We ran SevenNet-0 (machine-learned potential) on trigonal barium disilicide (biaxial ε∥ = +1.5%, (10-10) plane) and found that its average volume per atom is 25.8 A^3/atom. Experiment gives unstrained BaSi2 (P-3m1) a volume of 25.20 Å³/atom (diffraction).
When Pt₂ZnGa₂ (P-3m1, trigonal) is calculated with PBEsol, the average volume per atom is 16.0 A^3/atom.
We ran PBEsol on Hf₂NbAg (P4/mmm, tetragonal) and found that its average volume per atom is 19.2 A^3/atom.
We ran rVV10 on GeSc₂STe₃ (R3m, rhombohedral) (under biaxial strain of +1% in the (0001) plane, other dimensions fixed) (remark: without LO-TO splitting) and found that its highest phonon wavenumber at q = 0 (without LO–TO splitting) is 259 cm⁻¹.
When TiWMo₂Si₈ (P4/mmm, tetragonal) is calculated with PET-OMat-S (machine-learned potential), the frequency of the lowest Γ-point optical mode (negative values denote imaginary frequencies) is 102.5 cm⁻¹.
When Rb₂MnGeS₄ (I-42m, tetragonal) (constrained to the Rb₂MnSnS₄ lattice) is calculated with HSE06, the total magnetic moment per atom is 0.00 μB per atom.
When InAl₂P₂As (I-4m2, tetragonal) (uniaxial strain ε = -2.4% along [110]) is calculated with r2SCAN, the average volume per atom is 22.7 A^3/atom.
We ran LDA on Ag₂In (Cmcm, orthorhombic) and found that its theoretical bandgap is 0.00 eV.